Computed values

Crystal & Symmetry & Method & Volume [Å3/atom] & experimental value \\
\hline
BN & P63mc & HSE06+D3 & 5.7 & BN (F-43m): volume = 5.91 Å³/atom (diffraction) \\